Simulation summary

- Co9MoTa2 [R-3m], (0001) surface plane, film 12.3 angstroms in thickness: DFT-r2SCAN density of states within about 0.2 eV of the Fermi energy 1.061 states/eV per atom
- ordered InTe0.5Se0.5 [P4/mmm]: DFT-PBEsol mass per unit volume 6.713 g/cm^3, mean nearest-neighbour distance 2.997 Å, average distance between Te and its 6 nearest neighbours 2.999 Å, average distance between Se and its 6 nearest neighbours 2.999 Å
- Fe2SrAs2 [I4/mmm], (101) surface plane, film 11.3 angstroms in thickness: DFT (LDA) (remark: doubtful) theoretical E_g 0.0 eV
- Ga2S3 [Imm2]: DFT (LDA) unit-cell parameter a 3.628 Å, lattice parameter b 10.91 Å, lattice parameter c 5.201 Å, mass per unit volume 3.802 g/cm^3, mean nearest-neighbour distance 2.251 Å, shortest nearest-neighbor distance 2.212 Å; vs experimental value: Ga2S3 (β): density = 3.63 g/cm³ (300 K)
- SnGeSeTe [P21/m], sheet, 1 layer: DFT (LDA) (remark: doubtful) conduction band minimum below the vacuum level 3.7 eV
- GaAl2InO6 [R3]: MACE-MPA-0 (machine-learned potential) ΔH_f -2.5 eV/atom
- tetragonal HfO2: DFT-PBE volume per atom 11 Å3/atom; vs experimental value: HfO2 (P21/c): volume = 11.53 Å³/atom (diffraction)
- ReMo2WS8 [Pmm2], neutral V_S (next to 1 Mo and 2 Re), pure-element reservoirs, 24-atom supercell: rev-vdW-DF2 formation enthalpy 1.6 eV
- M'-YTaO4 [P2/c]: DFT-HSE06 theoretical largest energy gap near the Fermi level 5.652 eV, theoretical E_LUMO − E_HOMO 5.652 eV; vs experimental value: optical gap = 5.1 eV (at an unstated temperature, from absorption and luminescence, on a powder)
- TaV [Cmmm], (100) surface, 6.4 Å film: DFT-PBEsol (remark: doubtful: it includes the strain energy of another functional's geometry) γ_surf 2.9 J/m²
- MoReS4, sheet, under +1.6% of biaxial strain in its plane: DFT-PBEsol WF 4.5 eV
- AgTa2Sb3 [P-4m2], neutral Sb vacancy (8-fold site), 24-atom cell: DFT-PBE density of states within about 0.4 eV of the Fermi energy 0.650 states/eV per atom